Computed values

r2SCAN+U run on MnRu2O4 (space group I41md) (remark: the magnetic order is undecided) finished: net spin moment = 0.00 μ_B/atom
DFT (r2SCAN) run on orthorhombic barium fluoride finished: modulus of rigidity (G) = 21 GPa, Young's modulus E = 56 GPa; vs experimental value: BaF2 (Fm-3m): shear modulus 25.5 GPa (298 K, Hill average of single-crystal elastic constants, ultrasonic), Young's modulus 65 GPa
DFT (PBE) run on calcium carbonate (CaCO3) (space group R32) finished: ρ = 2.59 g/cm^3, decomposition energy ΔEd (compound minus competing phases) = 20 meV per atom, E_coh per atom = 6.08 eV per atom; vs experimental value: CaCO3 (R-3c): cohesive energy 5.916 eV per atom; CaCO3 (hexagonal): density 2.71 g/cm³ (single crystal)
r2SCAN+rVV10 run on Mg3Mn2Cr2Se7 (space group C2/m) finished: ρ = 5.06 g/cm^3, decomposition energy ΔEd (compound minus competing phases) = 59 meV per atom, E_coh per atom = 3.82 eV per atom, DOS at EF = 0.32 per eV per atom
DFT (r2SCAN) run on lanthanum gadolinium oxide (LaGdO3) (space group P3m1) finished: ρ = 7.46 g/cm^3, E_coh per atom = 6.97 eV per atom
PBEsol+DMFT at 600 K run on lithium nickel oxide (LiNiO2) (space group P2/c), double counting: following, kelvin: 600 finished: share of the density of states projected onto magnetic ions at the poorer edge of that gap = 1 %
DFT (r2SCAN) run on MnCoBe4 (space group F-43m) finished: formation enthalpy = -0.29 eV per atom
DFT (PBE) run on ZnBeS2 (space group I-42d) finished: volume = 17.1 Å³/atom
PBEsol, at 300 K with vibrations run on Ta2CAs (space group P63/mmc) finished: atomic volume at 300 K with phonon contributions (PBEsol) = 14.04 Å³/atom
DFT (r2SCAN) run on Zr7Ti (space group P-6m2) finished: volume = 22.8 Å³/atom
DFT (PBE) run on MnRhP (space group P-62m) finished: volume = 13.2 Å³/atom
r2SCAN+rVV10 run on BiMg2VO6 (space group Cmcm) finished: volume = 13.1 Å³/atom
DFT (r2SCAN) run on Rb3TlF6 (space group P21/c) finished: formation enthalpy = -2.65 eV per atom
r2SCAN+U run on FeAlO3 (space group R32) finished: maximum local moment m_max = 3.94 Bohr magnetons, spontaneous magnetization = 0.00 T, lowest energy among non-FM spin configurations, referenced to FM = -232.4 meV per magnetic atom; vs experimental value: FeAlO3 (orthorhombic, Pna21): saturation moment per atom 0.08 μB (powder, approximate, spontaneous magnetization per Fe)
DFT (r2SCAN) run on EuMg2Bi2 (space group P-3m1) finished: maximum local moment m_max = 6.96 Bohr magnetons, spontaneous magnetization = 0.00 T, lowest energy among non-FM spin configurations, referenced to FM = -1 meV per magnetic atom; vs experimental value: saturation moment per atom 1.36 μB (trigonal CaAl2Si2-type, single crystal, 2 K, SQUID magnetometry)
hybrid DFT (HSE06) run on Al3AsP2 (space group P42/mmc) finished: computed Eg^dir = 1.92 eV